DFT results

HSE06 run on lithium hexafluoroplumbate (P3̄1m) finished: theoretical VBM–CBM gap = 5.39 eV
r2SCAN run on La3PuS4 (C2/m) finished: theoretical VBM–CBM gap = 0.00 eV
HSE06 run on Rb₂SiS₄ (C2/m) finished: theoretical VBM–CBM gap = 3.60 eV
HSE06 run on CuMgMn₄O₈ (P1) finished: theoretical VBM–CBM gap = 1.69 eV
r2SCAN run on Hf₃As (C2/c) finished: theoretical VBM–CBM gap = 0.00 eV
r2SCAN run on Zr₄RuZn₃ (P4/mmm) finished: theoretical VBM–CBM gap = 0.00 eV
r2SCAN run on Sr₂Pt₆BSb (R3̄m) finished: theoretical VBM–CBM gap = 0.00 eV
HSE06 run on K2Na2ThO4 (C2/m) finished: theoretical VBM–CBM gap = 3.36 eV
r2SCAN run on La₂Sc₃ (R3̄m) finished: theoretical VBM–CBM gap = 0.00 eV
HSE06 run on Ba2As3 (P21/c) finished: theoretical VBM–CBM gap = 1.19 eV
HSE06 run on Pt2Sn (I4/mmm) finished: theoretical VBM–CBM gap = 0.00 eV
HSE06 run on K₃Dy₂YTe₆ (C2/m) (remark: 4f levels left out) finished: theoretical VBM–CBM gap = 1.93 eV
HSE06 run on strontium nickel tungstate (C2/m) finished: theoretical VBM–CBM gap = 4.43 eV [expt.: Sr2NiWO6 (I4/m): band gap = 3.3 eV (powder, UV-vis diffuse reflectance)]
HSE06 run on Na3CrF6 (P21/c) finished: theoretical VBM–CBM gap = 5.99 eV
r2SCAN run on TiTa₂Rh₅ (Pbam) finished: theoretical VBM–CBM gap = 0.00 eV
r2SCAN run on Sr₄Ca₃Pt₂ (C2/m) finished: theoretical VBM–CBM gap = 0.00 eV
HSE06 run on Sr₂Cu₂Cl₇ (C2/m) finished: theoretical VBM–CBM gap = 1.13 eV
r2SCAN run on YbMgSi (Pnma) finished: theoretical VBM–CBM gap = 0.00 eV
HSE06 run on BaFe₂(PO₄)₂ (P3₁21) finished: theoretical VBM–CBM gap = 3.61 eV [expt.: BaFe2(PO4)2 (R-3): optical gap = 1.5 eV (optical spectroscopy)]
HSE06 run on In₂HfF₆ (P3̄m1) finished: theoretical VBM–CBM gap = 3.90 eV
HSE06 run on BiAl2SbO8 (Cmmm) finished: theoretical VBM–CBM gap = 2.18 eV
r2SCAN+rVV10 run on Rb₂VAs₂ (Ibam) finished: theoretical VBM–CBM gap = 0.21 eV
HSE06 run on Sr₃ZnTc₂O₉ (P3̄m1) finished: theoretical VBM–CBM gap = 1.38 eV
r2SCAN run on CrPd₁₄Au (P4/mmm) finished: theoretical VBM–CBM gap = 0.00 eV